1. tetragonal CaTiO3 perovskite: r2SCAN volume 11 Å³ per atom; vs observed: volume = 11.76 Å³/atom (298 K, diffraction)